First-principles data

At the r2SCAN level, LiTaTeO6 (space group P21) shows an atomic volume of 11.3 Å3/atom.
According to PBE, Li3(SO4)Br (space group P63mc) has a density of 2.62 g/cc, an energy relative to competing phases of 31 meV per atom and a cohesive energy (E$_{coh}$) of 4.22 eV per atom.
According to r2SCAN+rVV10, yttrium orthoferrite (space group Pnma, orthorhombic) has a density of 5.17 g/cc, an energy relative to competing phases of 41 meV per atom and a cohesive energy (E$_{coh}$) of 6.40 eV per atom. In the lab, it shows a density of 5.667 g/cm³ (perovskite, from unit-cell volume).
According to r2SCAN, HgPdF4 (space group P4/mbm) has a net spin moment of 0.00 Bohr magnetons per atom.
According to PBE, CsTaSe$_3$ (space group P6$_3$mc, hexagonal) has a formation energy from the elements of -1.00 eV per atom.
According to r2SCAN+U fit to orders, Monte Carlo, CsFeO2 (space group I-42d) (transition: Néel) has an antiferromagnetic ordering temperature T_N by total-energy mapping of 842 K.
According to r2SCAN, Be2AlB2 (space group P63/mmc) has a modulus of elasticity in shear of 150 GPa and a Young's modulus E of 339 GPa.
At the r2SCAN+rVV10 level, Ba$_4$Fe$_2$S$_4$I$_5$ (space group I4/m, tetragonal) shows an atomic volume of 32.4 Å3/atom. Experiment gives Ba4Fe2S4I5 (I4/m) a volume of 32.34 Å³/atom (153 K, diffraction).
At the DD-r2SCANH level, Al$_2$B$_2$P$_2$O$_{11}$ (space group C2, monoclinic) shows a smallest vertical gap relative to the band gap E$_g$, both from DD-r2SCANH of 0.00 eV.
At the r2SCAN+rVV10 level, Ac$_2$MgSb$_4$ (space group Pccm, orthorhombic) shows a formation energy from the elements of -0.95 eV per atom.
At the PBE level, SrAg2 (space group Fd-3m) shows a net spin moment of 0.00 Bohr magnetons per atom.
At the r2SCAN level, KNaTa$_2$O$_6$ (space group Fm-3m, cubic) shows a density of 6.91 g/cc, an energy relative to competing phases of 14 meV per atom and a cohesive energy (E$_{coh}$) of 6.39 eV per atom.